Calculated properties

rubidium iodide (RbI) [R3m, no. 160] / HSE06 / mean electron mass: 0.35 m_e; vs experimental value: RbI (Fm-3m): electron mass 0.72 m_e (polaron mass, low temperature, cyclotron resonance)
HfNbCS [P63mc, no. 186] / rev-vdW-DF2 (remark: doubtful: it includes the strain energy of another functional's geometry) / energy relative to the P-6m2 order: -0.757 meV/atom
Al5GaN5As [P1, no. 1] / PBEsol / mean electron mass: 0.24 m_e
NiMoO4 [Cmcm], spins up-up-down-down / rVV10+U / largest spin moment on one atom: 1.818 μB / energy relative to the parallel start: -1.694 meV per Ni atom; vs experimental value: NiMoO4 (C2/m): ordered moment 1.45 μB (for Ni, 1.5 K, neutron powder diffraction)
ordered Cd0.75Mg0.25Se [R3m, no. 160] / PBEsol / mean electron mass: 0.08 m_e
NSe2 [Im-3, no. 204] / PBEsol+D3(BJ) / volume: 20 Å³/atom
Ca2Ni3P [R-3m, no. 166] / PBEsol+SOC / calculated band gap: 0.0 eV
ZrCrNi4Te6 [Pm] / HSE06 (remark: doubtful) / largest spin moment on one atom: 3.436 μB
Ni7Sn [P-6m2, no. 187] / r2SCAN / volume: 12 Å³/atom
ordered Hf0.5Ti0.5NbO4 [P2/m, no. 10] / PBEsol (remark: doubtful) / reflectance at 589 nm: 8.785 % / refractive index at 589 nm: 1.842 / extinction coefficient at 589 nm: 0.034 / refractive index at 193 nm: 2.067 / extinction coefficient at 193 nm: 0.830
MnCr2SiSe6 [R3], -2% biaxial strain in the (0001) plane / MS-PBEl / calculated band gap: 0.3 eV
Hf2W3Ni [C2, no. 5], at 8 gigapascals / PBEsol / density of states within about 0.2 eV of the Fermi level: 0.900 states/eV per atom
Nb3Pt5 [P4/mmm] / HSE06 / energy of formation: -0.7 eV/atom
Ti4W5 [I4/mmm, no. 139] / PBEsol / bulk modulus: 206 GPa
Mo2Ru7Co [P3m1, no. 156] / HSEsol (remark: doubtful) / volume: 13 Å³/atom
Fe5Al6 [Immm, no. 71] / PBEsol / energy of formation: -0.3 eV/atom